| crystal | symmetry | experimental value | functional | mean atomic volume [Å3/atom] |
|---|---|---|---|---|
| fcc cobalt metal | - | volume = 11.17 Å³/atom (diffraction) | MEAM (force field) | 11 |
| Ag₂HgSiTe₄ | I-42m, tetragonal | - | GGA-PBE | 32 |